DFT results

Crystal & Symmetry & Case & Functional & Remark & Result & measured \\
\hline
La5P4Sb & C2/m & (100) surface, 6.2 Å film & DFT-PBEsol & - & surface energy 1.52 J/m² & - \\
Mo2N4TaW & C2, No. 5 & neutral tungsten-on-molybdenum antisite (WMo) (site 1 of 2), 24-atom cell & DFT-r2SCAN & - & mean outward shift of the defect site's first shell of neighbours -0.030 Å; largest shift of a host atom 0.035 Å & - \\
Fe2Te & P-3m1 & sheet, 1 layer & HSE06+D3(BJ) & doubtful: it includes the strain energy of another functional's geometry & formation energy 0.06 eV per atom & - \\
Ir2LaScTi & I-4m2, No. 119 & zirconium on the scandium site (ZrSc), 1 in 5 & DFT-r2SCAN & doubtful: the average over energy may be far from the value at the Fermi level itself, and can even change the other way & density of states within about 0.4 eV of the Fermi level 0.876 states/eV per atom & - \\
C3Hf2Ta2 & P-1, No. 2 & neutral hafnium self-interstitial (Hf_i), 35-atom cell, from the pure elements & DFT-PBEsol & doubtful: it relaxed to a cell whose proportions differ from the given one's by over 8% & formation energy 7.86 eV & - \\
ZrTi3NbN5 & R3m & neutral Nb-on-Ti antisite (site 1 of 3), 40-atom cell & DFT-r2SCAN & doubtful: the cells may differ in a second way, such as a distortion that only some of them made, so their differences needn't come from the stated change & density of states within about 0.4 eV of the Fermi level 0.389 states/eV per atom & - \\
Co3Ga4 & R-3m, No. 166 & - & DFT-r2SCAN & - & lattice constant a 4.006 Å; lattice constant c 19.26 Å; density 8.481 g/cm³; mean distance to the nearest neighbour 2.409 Å; shortest distance between two atoms 2.384 Å & - \\
Li2S4ThTl2 & C2/m, No. 12 & - & GAM & - & calculated widest gap near the Fermi level 2.259 eV; calculated gap between filled and empty levels 2.259 eV & - \\
F4Pt & I41md, No. 109 & - & DFT-HSE06 & doubtful: two programs disagree under PBEsol & volume 13.3 Å³ per atom & F4Pt (Fdd2): volume = 12.71 Å³/atom (293 K, diffraction) \\
Sr6AsPSb2 & Pmm2 & - & PET-MAD-S 1.6+D3(BJ) (machine-learned potential) & - & formation energy -1.31 eV per atom & - \\
Al3Co3Ir4Pt2 & I4/mmm, No. 139 & - & rVV10 & - & density of states within about 0.4 eV of the Fermi level 0.909 states/eV per atom; spin polarisation near the Fermi level -2.67 %; largest spin moment on one atom 1.549 μB & - \\
HfSe6Sn2 & R-3, No. 148 & ultrathin sheet, 2 layers & mBEEF & - & ionization potential 6.65 eV & - \\
CoGe2ScZr & C2/m, No. 12 & titanium on the scandium site (TiSc), 25% Ti & DFT-PBEsol & - & density of states within about 0.4 eV of the Fermi level 0.632 states/eV per atom & - \\
Hg3Se4Tl2 & C2/c, No. 15 & phosphorus on the selenium site (PSe) (site 1 of 2), 1 in 16 & SG4 & doubtful: it includes the strain energy of another functional's geometry & substitution energy 1.54 eV & - \\
GePd5RuSi2 & Amm2, No. 38 & neutral germanium-on-palladium antisite (GePd) (site 3 of 3), 36-atom cell & DFT (LDA) & - & density of states within about 0.4 eV of the Fermi level 0.364 states/eV per atom & - \\
S3Zr & P21/m, No. 11 & gallium on the sulfur site (GaS) (site 2 of 3), 1 in 36 & rVV10 & - & substitution energy 1.15 eV & - \\
B2Ni5Y & Immm, No. 71 & neutral vacant boron site (VB), 32-atom cell & HSE12s & - & density of states within about 0.4 eV of the Fermi level 0.391 states/eV per atom & - \\
InScTe2(11-20) slab & R-3m, No. 166 & 10.4 Å film & PET-MAD-S 1.6 (machine-learned potential) & - & surface energy 0.47 J/m² & - \\
Al2Ti & P63/mmc, No. 194 & neutral vacant titanium site (VTi), 36-atom cell & HSEsol & - & density of states within about 0.4 eV of the Fermi level 0.337 states/eV per atom & - \\
CSi8Sn(11-20) slab & R3m, No. 160 & 5.6 Å film & DFT-PBEsol & - & mean distance to the nearest neighbour 2.218 Å; distance between the film's outermost nuclei 4.800 Å; shortest distance between two atoms 1.594 Å & - \\
Nb5PdSe8 & Pm, No. 6 & far pair & DFT-PBEsol & - & density of states within about 0.4 eV of the Fermi level 0.431 states/eV per atom; interaction energy of the pair (negative for attraction) 0.023 eV & - \\
AlPt5Sn & P4/mmm, No. 123 & neutral platinum self-interstitial (Pt_i), 28-atom cell & SG4 & - & density of states within about 0.4 eV of the Fermi level 0.442 states/eV per atom & - \\
AgGaTe2 & I-42d, No. 122 & aluminum on the silver site (AlAg), 10% Al & DFT-r2SCAN & - & lattice constant a 6.349 Å; lattice constant c 12.34 Å; mean distance from the doped site to its 4 nearest neighbours 2.672 Å; change in volume per atom 1.263 % & - \\
FeSbTe & P21/c, No. 14 & - & HSE12 & - & calculated band gap 0.86 eV & - \\
GaIr2W(110) slab & P4/mmm, No. 123 & 6.0 Å film & DFT-PBEsol & - & density of states within about 0.2 eV of the Fermi level 0.809 states/eV per atom & - \\
double perovskite IrLa2MgO6(010) slab & - & 5.6 Å film & DFT-PBEsol & - & surface energy 1.46 J/m² & - \\
IrPd8 & I4/mmm & - & DFT-PBEsol & without LO-TO splitting & highest zone-center phonon frequency 208 cm⁻¹ & - \\
As7Ga6NY2 & Amm2, No. 38 & - & DFT-r2SCAN & - & volume 22.0 Å³ per atom & - \\
HgIn9Ti4 & Pm, No. 6 & middle pair & PET-MAD-S 1.6 (machine-learned potential) & - & interaction energy of the pair (negative for attraction) 0.049 eV & - \\
Zr3Mn2Zn & P4/mmm & (110) surface, 9.0 Å film & MS1 & - & density of states within about 0.2 eV of the Fermi level 0.885 states/eV per atom; spin polarisation near the Fermi level -45.63 %; largest spin moment on one atom 3.121 μB & - \\
perovskite BaO3Sn & - & silver on the tin site (AgSn), 1 in 7 & DFT-r2SCAN & - & substitution energy 7.06 eV & - \\
Cr2In4S7Se & Cm, No. 8 & - & DFT-PBEsol & - & calculated band gap 0.00 eV & - \\